Lattice constant a, by material and method

CaPtAs (I41md). Calculations give 4.2 Å with r²SCAN. Measurements give 4.18 Å (tetragonal noncentrosymmetric CaPtAs type, x-ray diffraction).

Ca2Hf7O16 (R-3). Calculations give 6.304 Å with r²SCAN. In the lab it is 6.329 Å (diffraction).

La4Rh3 (I-43d). Calculations give 8.986 Å with r²SCAN. In the lab it is 8.922 Å (anti-Th3P4 type, 41.5 to 42.5 at% Rh, X-ray diffraction) and 8.961 Å (diffraction).

Ni2TiSn (Fm-3m). Calculations give 6.056 Å with HSE, 6.067 Å with r²SCAN and 5.977 Å with DFT-LDA. Experiment gives 6.09 Å (L2_1).

BaZrN2 (P4/nmm). Calculations give 4.17 Å with r²SCAN and 4.15 Å with HSE. Experiment gives 4.161 Å (powder, diffraction).

defect chalcopyrite HgIn2Te4 (I-4). Calculations give 6.356 Å with r²SCAN, 6.353 Å with HSE and 6.35 Å with PBE0. Experiment gives 6.186 Å (defect chalcopyrite (uncertain), 298 K) and 6.206 Å (tetragonal, chalcopyrite type).

awaruite (FeNi3). Calculations give 3.543 Å with GGA-PBE, 3.488 Å with GGA-PBEsol and 3.514 Å with r²SCAN. Measurements give 3.55 Å (cP4), 3.54 Å (L1_2) and 3.552 Å (ordered Cu3Au type).

PuSb (Fm-3m). Calculations give 6.156 Å with GGA-PBEsol. Experiment gives 6.24 Å, 6.241 Å (fcc) and 6.24 Å (NaCl type).